formula, space group, system, experimental value, functional, remark, theoretical band gap [eV]
FeVO4, Cmmm, -, FeVO4 (P-1): optical gap = 2.1 eV, GGA-PBEsol, -, 0.00
V11Mo, Immm, +1.5% uniaxial strain along [010], -, r2SCAN+SOC, -, 0.00
NbW3Se7Te, "P3m1, no. 156", +3% uniaxial strain along [1-100], -, HSE12, -, 0.00
Rb5CuBiSb, R3m, -, -, GGA-PBEsol, -, 0.43
NbW3S3Se5, P3m1, -, -, PBEsol+DMFT, -, 0.00
FeNbF6, "Fm-3m, no. 225", no spin, -, DFT-LDA, -, 0.00
TiNiPb, "F-43m, no. 216", on the lattice of TiPtPb, -, GGA-PBEsol, -, 0.30
HfTaNb2Ni4Si8, "I4mm, no. 107", spins ferromagnetic, -, HSEsol, -, 0.00
Hf3S5Se, "R3, no. 146", -, "Hf3S5Se (alloy, P-3m1): band gap = 1.73 eV (300 K, optical absorption edge)", evGW0@r2SCAN, -, 2.04
V3MoC4, "I4/mmm, no. 139", -, -, HISS, -, 0.00
Au4Sc4TeSe7, "Pm, no. 6", on the lattice of Au4In4TeSe7, -, HSE06 hybrid DFT, "doubtful: a control may not isolate what it is meant to, or may not be quite as described", 1.84
InAuSb, "F-43m, no. 216", -, -, HSE12s, -, 0.00
Ti5In4Ga, "P4/mmm, no. 123", -1.5% uniaxial strain along [110], -, r2SCAN-L, -, 0.00
Ta2Ni, "I4/mmm, no. 139", -, "Ta2Ni (C16, I4/mcm): band gap = 0 eV (a metal, no gap)", MS0, -, 0.00
AgAlSiS4, "C2, no. 5", -, -, HSE06 hybrid DFT, -, 3.16
CuBSSe, "Cc, no. 9", -0.8% biaxial strain in the (100) plane, -, r2SCAN meta-GGA, -, 1.65
ZrPtS4, "P2/c, no. 13", -, -, GW (G₀W₀@r2SCAN), -, 1.95
Pb3HgSSe3, "Cm, no. 8", -, -, GGA-PBEsol, -, 0.52
PtI2Br, "C2/c, no. 15", +1% biaxial strain in the (001) plane, -, DFT-LDA, doubtful: the gap is so narrow that the bands may be crossed or inverted, 0.04
Pb4Sb6S13, "P1, no. 1", at 1.5 GPa, -, r2SCAN+rVV10, -, 1.09
PbHg3Te4, "P-43m, no. 215", -, -, HSE06 hybrid DFT, -, 0.41
PbF4, "I-43m, no. 217", -, -, M06-2X, -, 6.52
SeO2, "P21, no. 4", -, -, HSE06+D3(BJ), -, 4.19
Sn2SBr2, "R-3m, no. 166", -, -, TASK, -, 1.60